Task: estimate the DFT-PBEsol result for trigonal ScAl₆GaN₈ (P3m1, No. 156).
Answer: shear modulus (Hill average) 91.66 GPa, Young's modulus (Hill average) 236.9 GPa, elastic constant C11 344.3 GPa, elastic constant C12 127.0 GPa and elastic constant C13 109.8 GPa

Q: What does DFT-PBEsol give for orthorhombic Ga₂B₄AsSb₅ (Pmm2, No. 25)?
A: The formation energy is 0.29 eV per atom.

Task: estimate the SG4 result for Ca2Au5Al2 (P4/mmm) (-0.5% biaxial strain in the (100) plane).
Answer: energy relative to the unstrained cell 0.265 meV/atom and mean in-plane stress, positive in tension -0.554 GPa

Task: estimate the PET-OMat-S (machine-learned potential) result for rhombohedral AgPO₃ (R-3, No. 148).
Answer: volume 11.0 Å³ per atom
As measured, AgPO3 (P21/c) has a volume of 13.24 Å³/atom (293 K, diffraction).

Q: What does WC give for monoclinic La₃In₂Ge₄ (C2/m, No. 12) (remark: doubtful: it includes the strain energy of another functional's geometry)?
A: The formation energy is -0.63 eV per atom.

Task: estimate the rMS-RPBEl result for tetragonal BaTi₂HfO₆ (P4/mmm, No. 123) (remark: doubtful: it includes the strain energy of another functional's geometry).
Answer: formation energy -2.53 eV per atom

Task: estimate the MS-B86bl result for paramelaconite (Cu₄O₃).
Answer: net magnetic moment 0.28 μB per atom

Task: estimate the rev-vdW-DF2 result for trigonal Ge₃S₄Te₂ (P3m1, No. 156) (+1% (0001) biaxial strain).
Answer: density of states within about 0.2 eV of the Fermi level 0.484 states/eV per atom, energy relative to the unstrained cell 1.992 meV/atom and mean in-plane stress, positive in tension 1.405 GPa

Task: estimate the DFT-r2SCAN result for tetragonal Ir₈Ni (I4/mmm, No. 139) ((110) biaxial strain, ε∥ = +2%, ε⊥ = 0).
Answer: mean distance to the nearest neighbour 2.718 Å, shortest distance from Ir to its first shell of neighbours 2.715 Å and longest distance from Ir to its first shell of neighbours 2.773 Å

Q: What does SevenNet-0 (machine-learned potential) give for orthorhombic TaMo₆Cr (Cmmm, No. 65)?
A: The shear modulus (Hill average) is 35.67 GPa, the Young's modulus (Hill average) is 101.8 GPa, the Poisson's ratio (Hill average) is 0.427, the longitudinal speed of sound in a polycrystal is 5.129 km/s, the transverse speed of sound in a polycrystal is 1.832 km/s and the elastic Debye temperature is 247.0 K.

Q: What does DFT (LDA) give for tetragonal Mo₃Co₄Ni₅ (P4/mmm, No. 123) (ε = -2.25% along [110], all other strain components zero)?
A: The density of states within about 0.4 eV of the Fermi level is 1.252 states/eV per atom.

Task: estimate the mBEEF result for rock-salt TiO.
Answer: density of states within about 0.2 eV of the Fermi level 0.630 states/eV per atom, mean Fermi velocity 5.746 10⁵ m/s and energy relative to the P-62m structure 342.8 meV/atom

Q: What does DFT-r2SCAN give for VAu (P4/mmm) (+3% uniaxial strain along [001], other dimensions held)?
A: The mean Fermi velocity is 3.498 10⁵ m/s, the energy relative to the unstrained cell is 9.633 meV/atom and the uniaxial stress, positive in tension is 6.806 GPa.

Q: What does HSEsol give for trigonal Ni₂Co₄Al₃ (P-3m1, No. 164) (using the Ti₂Co₄Al₃ cell parameters)?
A: The net magnetic moment is 0.84 μB per atom.

Q: What does PET-OMat-S (machine-learned potential) give for In3Al2P5 (P4/mmm) (remark: without LO-TO splitting)?
A: The highest zone-center phonon frequency is 422 cm⁻¹.

Q: What does r²SCAN+D3(BJ) give for trigonal SnSeS (P-3m1, No. 164)?
A: The volume is 24.6 Å³ per atom.

Task: estimate the TASK result for trigonal TiMoTaO₆ (P-31c, No. 163) (+3% [11-20] uniaxial strain).
Answer: net magnetic moment 0.33 μB per atom

Q: What does BLYP give for Ba4CdO5 (I4/m) (on the lattice of Ba4SrO5)?
A: The calculated smallest direct gap is 2.082 eV.

Task: estimate the PET-OMat-S+D3(BJ) (machine-learned potential) result for tetragonal CHN (pressurized to 2 GPa).
Answer: lowest optical phonon at the zone centre (negative if imaginary) 232.8 cm⁻¹

Task: estimate the DFT-PBEsol result for trigonal CsYMnCl₆ (P-31c, No. 163).
Answer: volume 32.9 Å³ per atom

Task: estimate the DFT-PBEsol result for tetragonal Yb₄As₂O (I4/mmm, No. 139).
Answer: mean electron effective mass 0.16 electron masses

Task: estimate the GFN1-xTB (tight binding) result for monoclinic ordered Ge₀.₁₂₅Si₀.₈₇₅ (Cm, No. 8) (-1.6% (010) biaxial strain) (remark: doubtful: the gap is so narrow that the bands may be inverted).
Answer: hole mass (harmonic mean over directions) 0.301 m_e

Task: estimate the DFT-PBEsol result for triclinic Li₇Nb₁₂S₂₄ (P-1, No. 2).
Answer: formation energy -1.34 eV per atom

Q: What does GFN1-xTB (tight binding) give for zinc-blende BP (F-43m, No. 216)?
A: The mean electron effective mass is 0.52 electron masses.
As measured, it has an electron mass of 0.67 m_e (zincblende, 300 K).